Simulation summary

1. Ge<sub>2</sub>NBr (Pmn2<sub>1</sub>), freestanding sheet, N = 2 layers: HSE06@PBE calculated energy band gap 1.35 eV
2. ZnBeO<sub>2</sub> (I-42d): DFT-PBEsol calculated energy band gap 2.57 eV
3. BiSbSeTe<sub>2</sub> (C2/m), freestanding sheet, 1-layer: r2SCAN+D4 calculated energy band gap 0.96 eV
4. WMoS2Te2 (Cm): DFT (LDA) calculated energy band gap 0.81 eV
5. ordered Hf<sub>0.5</sub>Zr<sub>0.5</sub>S<sub>2</sub> (P2/m): HSE06@PBE calculated energy band gap 1.64 eV
6. ordered In<sub>0.5</sub>Ga<sub>0.5</sub>Te (P6<sub>3</sub>mc), freestanding sheet, N = 2 layers: PBE+D3(BJ) calculated energy band gap 0.83 eV
7. AlB2N2P (Imm2), (100) surface, 7.7 Å film: DFT (r2SCAN) calculated energy band gap 0.00 eV
8. Li<sub>2</sub>AsPSe<sub>4</sub> (Cm): HSE06@PBE (remark: doubtful: the step to a band edge, which was taken from another method's bands, may not hold here) calculated energy band gap 0.33 eV
9. Li2CO3 (C2/m): DFT-PBE calculated energy band gap 4.48 eV [expt.: Li2CO3 (C2/c): optical gap 7.5 eV (roughly, between 7.1 and 7.6 eV by the onset's assumed shape, at 295 K, by reflection electron energy loss spectroscopy)]
10. In2GaAs2Sb (P3m1), (11-20) surface, 8.8 Å film: DFT (LDA) calculated energy band gap 0.76 eV
11. InP, (110)-oriented surface, 12.5 Å thin film: HSE06@PBE calculated energy band gap 1.77 eV [expt.: bulk InP (cubic (-43m), F-43m): band gap 1.35 eV]
12. PtS<sub>2</sub> (P-3m1), freestanding sheet, N = 2 layers: HSE03 calculated energy band gap 1.22 eV [expt.: PtS2 (1T layered, P-3m1): band gap 1.03 eV (few layers, film, 3.8 nm, 77 K, STS)]
13. RuWN2 (P3m1): DFT (LDA) calculated energy band gap 0.00 eV
14. Bi<sub>2</sub>O<sub>2</sub>Te (I4/mmm), (101)-oriented surface, 11.5 Å thin film: PBE+D4 calculated energy band gap 0.53 eV
15. Ga<sub>2</sub>BaAs<sub>2</sub> (P2<sub>1</sub>/c), (010)-oriented surface, 10.1 Å thin film: DFT-PBE calculated energy band gap 0.58 eV
16. MgPb (Pmma), (100) surface, 16.0 Å film: DFT-PBE calculated energy band gap 0.00 eV
17. Al2InGa3P6 (Cm): HSE06@PBE calculated energy band gap 2.22 eV
18. CaMoO4 (I41/a): HSE06@PBE calculated energy band gap 5.25 eV [expt.: band gap 4.76 eV (single crystal, optical absorption edge)]
19. ordered W<sub>0.5</sub>Mo<sub>0.5</sub>S<sub>2</sub> (Pm), freestanding sheet, 1-layer: HSE06@PBE calculated energy band gap 2.36 eV [expt.: W0.5Mo0.5S2 (alloy, P63/mmc): band gap 2.2 eV (1 layer, 300 K, scanning tunnelling spectroscopy)]
20. ordered Mg<sub>0.25</sub>Zn<sub>0.75</sub>O (Amm2): PBE+D3(BJ) calculated energy band gap 1.52 eV [expt.: Mg0.25Zn0.75O (alloy, wurtzite, P63mc): band gap 3.8 eV (film, 300 K, optical absorption)]
21. ScAlNb2O8 (C222): mBJ calculated energy band gap 2.61 eV
22. V2MnCo (P4/mmm), (110) surface, 6.1 Å film: vdW-DF-cx calculated energy band gap 0.00 eV
23. In<sub>2</sub>SiGeO<sub>7</sub> (Cm): GW (G0W0 from PBEsol) calculated energy band gap 4.65 eV
24. SnMg<sub>2</sub>SiN<sub>4</sub> (I-4): HSE06@PBE calculated energy band gap 3.22 eV
25. wurtzite CuI, (10-10)-oriented surface, 14.5 Å thin film: hybrid DFT (HSE06) calculated energy band gap 2.88 eV [expt.: bulk CuI (zincblende, F-43m): band gap 3.1 eV]
26. chalcopyrite CuAlS2 (I-42d), (110) surface, 5.6 Å film: DFT-PBE calculated energy band gap 1.14 eV [expt.: bulk CuAlS2 (chalcopyrite, I-42d): band gap 3.5 eV (direct)]
27. Th2S3-type Ti2O3 (Pnma), (001) surface, 8.1 Å film: DFT (LDA) calculated energy band gap 0.00 eV [expt.: bulk Ti2O3 (phase not stated): band gap 0.2 eV (semiconducting phase below 390 K)]
28. 1T-SnSSe: HSE06@PBE calculated energy band gap 1.40 eV [expt.: SnSSe (alloy, P-3m1): band gap 1.59 eV (nanostructure, diffuse reflectance)]
29. w-BN (P6<sub>3</sub>mc): HSE06@PBE calculated energy band gap 6.59 eV [expt.: BN (phase not stated): band gap 6.4 eV (300 K, indirect)]
30. alpha-quartz GeO<sub>2</sub>, (0001)-oriented surface, 9.4 Å thin film: hybrid DFT (HSE06) calculated energy band gap 4.78 eV [expt.: bulk GeO2 (hexagonal, quartz type, P3121): band gap 6.6 eV]
31. YScN<sub>2</sub> (P4/mmm), (110)-oriented surface, 9.4 Å thin film: DFT-PBE (remark: doubtful: the gap is so narrow that the bands may be crossed or inverted) calculated energy band gap 0.06 eV
32. InScO<sub>3</sub> (R32): DFT-PBE calculated energy band gap 2.81 eV